rigid-ion Morse (force field) gives BaSnO3 (barium metastannate) (space group R-3, #148) (at 15 GPa) a volume of 14 A^3/atom. In the lab, BaSnO3 (Pm-3m) at ambient pressure shows a volume of 13.87 Å³/atom (diffraction).

PET-OMat-S (machine-learned potential) predicts that K2CdGeSe3S (space group P2) has a volume of 28 A^3/atom.

r²SCAN predicts that Ti4WCo (space group Cmmm, #65) has a volume of 15 A^3/atom.

PBEsol gives Na3NiO2 (space group P42/mnm, #136) a volume of 15 A^3/atom.